First-principles data

Compound  Space group  Functional  Volume [Å³/atom]  experimental value
Li5NbO5  I-4  r2SCANh  8.9  -
Ba2O(O2)  P4/mmm  r2SCAN  19.2  -
PbCl2-type barium fluoride  -  r2SCAN  17.9  BaF2 (Fm-3m): volume 19.86 Å³/atom (diffraction)
In2CrTe4  C2  r2SCAN+rVV10  33.7  -
U3P3S  R3c  r2SCAN  20.8  -
MgBeH4  Cmcm  HSE06  8.9  -
Ca3AlSb3  Pnma  r2SCAN+rVV10  30.2  -
NaLuSe2  R-3m  HSEsol  24.1  -